First-principles data

Calculations on 3R-S2W (space group #160) (at 1.5 GPa) with HSE06+D3(BJ) yield a volume of 16.3 Å³ per atom. In experiments on S2W (R3m) at ambient pressure, the volume is 17.74 Å³/atom (diffraction).
Calculations on cubic Ag2MgSc (space group #225) with r2SCAN-L yield a volume of 19.0 Å³ per atom.
Calculations on tetragonal AgCu8 (space group #139) with GGA-PBEsol yield a volume of 12.0 Å³ per atom.
Calculations on hexagonal Cu3DyGa2 (space group #191) with MACE-MPA-0 (machine-learned potential) yield a volume of 16.2 Å³ per atom.
Calculations on rhombohedral BaO3Sn (space group #148) with DFT-LDA yield a volume of 15.8 Å³ per atom. In the lab, BaO3Sn (Pm-3m) shows a volume of 13.87 Å³/atom (diffraction).
With CHGNet 0.3.0 (machine-learned potential), we obtain for monoclinic LiTa2 (space group #11) (at 20 GPa) a volume of 14.8 Å³ per atom.
Calculations on orthorhombic Ge4SiSn5 (space group #44) with GFN1-xTB (tight binding) yield a volume of 28.1 Å³ per atom.
Calculations on orthorhombic MoTaTiW (space group #35) with PET-OMat-S (machine-learned potential) yield a volume of 16.6 Å³ per atom.
Calculations on rhombohedral AsCa2Rh3 (space group #166) with r2SCAN-L yield a volume of 17.8 Å³ per atom.
With HISS, we obtain for cubic Hf3N4 (space group I-43d) (+3% uniaxial strain along [110]) a volume of 10.8 Å³ per atom. In experiments on unstrained Hf3N4 (I-43d), the volume is 10.75 Å³/atom (diffraction).
Calculations on tetragonal Al2In3N5 (space group #119) with HSE06 hybrid DFT yield a volume of 13.2 Å³ per atom.
With GGA-PBEsol, we obtain for monoclinic BiI3Zn3 (space group #6) a volume of 34.6 Å³ per atom.
Calculations on Zn3S2Te (space group I-4m2) (-1% uniaxial strain along [001]) with r2SCAN meta-GGA yield a volume of 22.3 Å³ per atom.
With r2SCAN meta-GGA, we obtain for rhombohedral Co2Cu3NiSn6 (space group #148) (at 4 GPa) a volume of 17.0 Å³ per atom.
With GGA-PBEsol, we obtain for tetragonal AgCuIn2S4 (space group #121) a volume of 22.2 Å³ per atom.
Calculations on orthorhombic Cd2Hg2SSe2Te (space group #38) with Stillinger-Weber (force field) yield a volume of 28.5 Å³ per atom.